Computed values

| Formula | Symmetry | Case | Functional | Remark | Calculated maximum gap around the Fermi energy [eV] | Calculated energy separation between the highest filled and lowest empty states [eV] | experiment |
|---|---|---|---|---|---|---|---|
| NaBeAs (sodium beryllium arsenide) | P63/mmc | - | DFT-HSE06 | - | 2.026 | 2.026 | - |
| ordered SnS1.5Se0.5 | Imm2 | neutral Sn monovacancy (V(Sn)) (next to 5 S and 1 Se), supercell of 24 atoms | HSE06@PBE | - | 0.775 | 0.775 | - |
| SnSSe | P21/m | Sb substituting for Se (Sb(Se)), sublattice concentration 1/8 | r²SCAN+rVV10 | - | 0.434 | 0.000 | SnSSe (alloy, P-3m1): band gap 1.59 eV (nanostructure, diffuse reflectance) |
| GeSi7 | P3m1 | Sn substituting for Ge, 1 in 4 | LAK | - | 0.875 | 0.875 | - |
| Mg2ZnO3 (magnesium zinc oxide) | P-3m1 | - | DFT-PBE | - | 3.126 | 3.126 | - |
| SnGeSi4 | P-1 | - | HSE06@PBE | - | 0.980 | 0.980 | - |
| WMoS3Se | P3m1 | - | DFT-HSE06 | - | 1.448 | 1.448 | - |
| NaCl (sodium chloride) | - | - | DFT-PBE | - | 5.171 | 5.171 | band gap 9.0 eV (approximate value) |
| β-MoSi2 | P6222 | neutral Si vacancy, 27-atom cell | SCAN | - | 0.236 | 0.000 | - |
| CdZnSnO4 (cadmium zinc tin oxide) | Pmma | neutral Sn monovacancy (V(Sn)), supercell of 28 atoms | WC | doubtful: the moment doesn't fit the electron count, so bands are partly filled on this k-mesh | 0.523 | 0.000 | - |
| TiSiC2 | R3m | neutral Si on the C site (Si(C)) (next to 1 Si and 3 Ti), -1% biaxial strain in the (0001) plane of the ordered structure, 64-atom supercell | DFT-PBEsol | - | 0.773 | 0.773 | - |
| TlVC2 (thallium vanadium carbide) | R3m | - | DFT-HSE06 | - | 0.810 | 0.810 | - |
| InAlO3 (indium aluminum oxide) | R3c | neutral O monovacancy (V(O)), supercell of 40 atoms | DFT (LDA) | - | 1.590 | 1.590 | - |
| InGa3Se2S2 | P3m1 | - | PBE0@PBE | - | 2.339 | 2.339 | - |
| Al4GeO8 | C2/m | neutral O monovacancy (V(O)) (next to 2 Al and 1 Ge), supercell of 26 atoms | DFT-r2SCAN | - | 3.053 | 3.053 | - |
| Ti5SiN8 | I-4 | neutral Si on the Ti site (Si(Ti)) (site 1 of 2), supercell of 28 atoms | DFT-r2SCAN | - | 1.403 | 1.403 | - |